crystal & symmetry & case & method & remark & result & expt. \\
\hline
ordered MoS0.5Se1.5 & P3m1 & (0001) biaxial strain, ε = +1% & r2SCAN+D3(BJ) & - & strain component in the direction normal to (0001) -0.398 % & - \\
TaSbS5 & Pm & - & DFT-PBE & - & mean atomic volume 36 Å^3/atom & - \\
FeCo & R-3m & +1.5% uniaxial strain parallel to [0001] & MEAM (force field) & - & energy difference ΔE with respect to the unstrained lattice 9.709 meV atom⁻¹; tension-positive uniaxial stress 11.53 GPa & - \\
Ge2BiInS5 & P3m1 & - & rVV10 & without LO-TO splitting & highest-frequency Γ mode without LO–TO splitting 274 cm⁻¹ & - \\
iron monoboride (FeB) & Pnma & -4.5% uniaxial strain parallel to [100] & CHGNet 0.3.0 (machine-learned potential) & - & energy difference ΔE with respect to the unstrained lattice 6.260 meV atom⁻¹; tension-positive uniaxial stress -5.625 GPa & - \\
ordered InP0.5As0.5 & I-42d & +1.5% uniaxial strain parallel to [001] & DFT (LDA) & - & mean atomic volume 26 Å^3/atom & - \\
PtSe2 & - & sheet, +2.4% uniaxial strain in its plane, at right angles to a shortest lattice vector & PW91 & - & CBM effective mass 0.29 m0 & - \\
rutile hafnium oxide & - & - & GW (G₀W₀@PBE) & - & calculated minimum direct band gap 5.525 eV & HfO2 (phase not stated): smallest direct gap = 5.9 eV \\
ordered GaP0.25As0.75 & Pm & under an applied pressure of 0.5 GPa & PET-OMAD-S+D3(BJ) (machine-learned potential) & - & mean atomic volume 21 Å^3/atom & - \\
Cu2AgBr3 & I-4m2 & - & r2SCAN+D4 & - & directionally averaged hole effective mass (harmonic mean) 0.616 m0 & - \\
platinum (Pt) & - & - & DFT (r2SCAN) & - & mean atomic volume 15 Å^3/atom & volume = 15.09 Å³/atom (diffraction) \\
tetragonal lead titanate & P4mm & (110) biaxial strain, ε = +1% & GW (G₀W₀@PBE) & - & calculated minimum direct band gap 4.016 eV & - \\
Cd4CuP3 & P-6m2 & under an applied pressure of 1 GPa & DFT-PBEsol & - & mean atomic volume 19 Å^3/atom & - \\
ordered TiS0.5SeTe0.5 & P3m1 & - & r2SCAN+D3(BJ) & - & calculated density 5.009 g/cc; mean distance to the closest neighbouring atom 2.555 Å; unit-cell parameter a 3.500 Å; cell length c 25.82 Å; average distance from the Ti site to its 6 nearest neighbors 2.590 Å & - \\
rock-salt aluminum arsenide & Fm-3m & - & GFN1-xTB (tight binding) & - & mean atomic volume 17 Å^3/atom & AlAs (F-43m): volume = 22.67 Å³/atom (diffraction) \\
InAg2Mg & Fm-3m & lattice parameters set to MgAg2Cd values & PET-OMat-S (machine-learned potential) & - & GH 17.66 GPa; modulus of elasticity (Hill average) 49.10 GPa; elastic tensor component C11 78.87 GPa; elastic tensor component C12 72.42 GPa; elastic tensor component C44 44.60 GPa; Voigt-Reuss-Hill Poisson ratio ν_VRH 0.390 & - \\
ordered Ge0.75Si0.25 & R3m & - & DFT-PBE & - & enthalpy of formation 0.0 eV/atom & - \\
ScLiN2Cl2 & P2_1/c & - & DFT-PBE & - & calculated electronic band gap 0.0 eV & - \\
PtTiSi2 & Pm & - & PET-OMAD-S (machine-learned potential) & - & enthalpy of formation -0.6 eV/atom & - \\
Sn4Pt & Ccce & (001) biaxial strain, ε = +1% & PET-OMat-S (machine-learned potential) & - & energy difference ΔE with respect to the unstrained lattice 1.316 meV atom⁻¹; half-trace of the in-plane stress tensor (compression negative) 0.867 GPa & - \\
ordered Zr1.5Ti0.5O3Te & Pm & (010) biaxial strain, ε = +0.8% & DFT (r2SCAN) & - & mean atomic volume 17 Å^3/atom & - \\
Ni2PtTiSi4 & Pm & - & SCAN & doubtful: it includes the strain energy of another functional's geometry & enthalpy of formation -0.5 eV/atom & - \\
iron palladium (FePd) & Pm-3m & - & rev-vdW-DF2 & not the ground state; without LO-TO splitting & highest-frequency Γ mode without LO–TO splitting 173 cm⁻¹ & - \\
Mg3Pd2 & P-3m1 & lattice parameters set to Pd2In3 values & DFT-PBEsol & - & calculated electronic band gap 0.0 eV & - \\